InAl3SbAs3 (space group Pmm2) by GW (G0W0@HSE06) => calculated direct gap Eg,dir 1.789 eV
PuSi (space group Pm-3m) by DFT-HSE06 => magnetic moment per atom 2.64 μB/atom [observed: PuSi (Pnma): saturation moment per atom = 0.165 μB (saturation magnetisation)]
Lu3As2Se (space group P-3m1) by WC => density of electronic states g(E) within roughly 0.2 eV on either side of the Fermi level 0.239 states/eV per atom
zinc orthovanadate (Zn3V2O8) (space group R-3m, No. 166) by GLLB-SC => calculated direct gap Eg,dir 4.627 eV [observed: Zn3V2O8 (Cmce): band gap = 2.96 eV (powder, UV-vis absorption edge with integrating sphere)]
Ta3Ni4 (space group I4/mmm, No. 139) by DFT-r2SCAN => density ρ 13.49 g/cm^3, avg. NN distance rNN 2.574 angstrom, length of lattice vector a 3.143 angstrom, length of lattice vector c 19.39 angstrom, average distance from the Ta site to its first coordination shell 2.796 angstrom
W2Fe6SiGe3 (space group I4mm, No. 107), -2.4% biaxial strain in the (001) plane by DFT-PBEsol => density of electronic states g(E) within roughly 0.4 eV on either side of the Fermi level 0.708 states/eV per atom, strain energy 18.46 meV atom⁻¹, average in-plane normal stress (+ tensile, − compressive) -10.31 GPa
Co2AlInO8 (space group P-1, No. 2), no spin by OFR2 => density of electronic states g(E) within roughly 0.4 eV on either side of the Fermi level 0.817 states/eV per atom
Mn3Ge (space group I4/mmm, No. 139) by optB88-vdW => density of electronic states g(E) within roughly 0.2 eV on either side of the Fermi level 0.629 states/eV per atom, average Fermi velocity 2.726 10⁵ m/s, spin polarisation in the vicinity of the Fermi level -55.27 %, maximum local spin moment 2.684 Bohr magnetons [observed: ordered moment = 1.7 μB (D0_22, for Mn, 298 K, composition Mn3.4Ge, site II, alternative solution)]
Co3Rh5 (space group P4/mmm, No. 123) by DFT-PBEsol => formation energy 0.07 eV/atom
HfAuZn4 (space group P6/mmm, No. 191), -2.4% uniaxial strain along [0001] by HSE12 => density of electronic states g(E) within roughly 0.2 eV on either side of the Fermi level 0.260 states/eV per atom
KHfTe2 (space group R3m, No. 160) by DFT-HSE06 (remark: without LO-TO splitting) => ω_max(Γ) 183 1/cm
V3Re2Al (space group P4/mmm, No. 123) by DFT-PBEsol => bulk modulus B 227 GPa